Calculations on monoclinic intermetallic Ti2Rh in No. 12 with DFT-PBEsol yield a density of states within about 0.4 eV of the Fermi level of 1.024 states/eV per atom.
Calculations on HfAuGeSi in P4/nmm with PET-MAD-S 1.6 (machine-learned potential) yield an energy of formation of -0.33 eV/atom.
Experiment gives Cr3Si (Pm-3n) a volume of 11.81 Å³/atom (diffraction). Calculations on A15 Cr3Si with DFT-PBEsol yield a volume of 11.1 Å³/atom.
With PET-OMAD-S (machine-learned potential), we obtain for cubic platinum germanide PtGe2 in No. 225 a Poisson's ratio (Hill average) of 0.461, a longitudinal speed of sound in a polycrystal of 3.645 km/s, a transverse speed of sound in a polycrystal of 0.984 km/s and an elastic Debye temperature of 127.6 K.
With DFT-PBEsol, we obtain for hexagonal YSiGe in No. 191 (periodic 4/4 multilayer) a volume of 19.8 Å³/atom.
With vdW-DF-cx, we obtain for monoclinic Hf2ZrTiC2Si2 in No. 6 (periodic 1/1 multilayer) a density of states within about 0.4 eV of the Fermi level of 0.362 states/eV per atom.
With rVV10, we obtain for a sheet of VSe2H an electron affinity of 4.47 eV.
With hybrid DFT (HSE06), we obtain for trigonal magnesium mercury arsenide Mg2HgAs2 in No. 156 a median energy of the optical transitions of 3.467 eV.
Calculations on tetragonal intermetallic Ta2WTi in No. 123 with hybrid DFT (HSE06) yield a bulk modulus of 192 GPa.
With N12, we obtain for monoclinic AgLaPdPtAl2 in No. 13 (periodic 2/2 multilayer) a volume of 19.0 Å³/atom.
With hybrid DFT (HSE06), we obtain for Fe4Ti2SiGe in P4/nmm (2 + 2 superlattice) a density of 7.659 g/cm³, a mean distance to the nearest neighbour of 2.448 Å, a lattice constant a of 4.006 Å, a lattice constant c of 11.34 Å, a mean distance from Ge to its 8 nearest neighbours of 2.467 Å and a mean distance from Si to its 8 nearest neighbours of 2.442 Å.
With mBJ, we obtain for rhombohedral ordered Cd0.5Zn0.5S in No. 160 a mean electron mass of 0.26 m_e.
Calculations on a sheet of GaTeSiAs (180°-twisted bilayer, Te-on-As stacking) with r2SCAN+D3(BJ) yield a binding energy of the two layers of 0.170 J/m².
Calculations on NaInAs in C2/m with hybrid DFT (HSE06) yield an energy of formation of -0.44 eV/atom.
Calculations on monoclinic cadmium mercury ruthenium phosphide CdHgRu4P2 in No. 12 (periodic 2/2 multilayer) with DFT (r2SCAN) yield a volume of 15.5 Å³/atom.
With DFT (r2SCAN), we obtain for Ca2PdIrIn in Pmmn (2 + 2 superlattice) a volume of 22.6 Å³/atom.
With WC, we obtain for rhombohedral intermetallic Ba2La4FeCo in No. 160 (periodic 1/1 multilayer) a density of states within about 0.4 eV of the Fermi level of 1.127 states/eV per atom.
Experiment gives YNi2Si2 (I4/mmm) a volume of 14.97 Å³/atom (diffraction). With DFT-PBEsol, we obtain for tetragonal yttrium nickel silicide YNi2Si2 in No. 129 a volume of 14.4 Å³/atom.
With DFT (r2SCAN), we obtain for cubic intermetallic Co3Al in No. 225 a calculated band gap of 0.00 eV.
With PET-MAD-S 1.6 (machine-learned potential), we obtain for ZrGe in Pnma an energy of formation of -0.88 eV/atom.
Calculations on monoclinic MgSnSbAs in No. 9 with PET-MAD-S 1.6+D3(BJ) (machine-learned potential) yield a shear modulus (Hill average) of 18.61 GPa, a Young's modulus (Hill average) of 49.22 GPa, a highest zone-centre vibration of the computed cell of 297.5 cm⁻¹, a Poisson's ratio (Hill average) of 0.322, a longitudinal speed of sound in a polycrystal of 3.919 km/s and a transverse speed of sound in a polycrystal of 2.008 km/s.
Calculations on hexagonal intermetallic Ir2GaSn in No. 187 with PET-OMat-S (machine-learned potential) yield a bulk modulus of 152 GPa.
Calculations on tetragonal ZnSnAsP in No. 81 (periodic 2/2 multilayer) with MACE-MPA-0 (machine-learned potential) yield an energy of formation of -0.19 eV/atom.
With r2SCAN+D3(BJ), we obtain for trigonal zirconium vanadium telluride ZrVTe4 in No. 164 (periodic 2/2 multilayer) a density of 6.462 g/cm³, a mean distance to the nearest neighbour of 2.807 Å, a lattice constant a of 3.862 Å, a lattice constant c of 25.96 Å, a mean distance from Zr to its 6 nearest neighbours of 2.882 Å and a mean distance from V to its 6 nearest neighbours of 2.735 Å.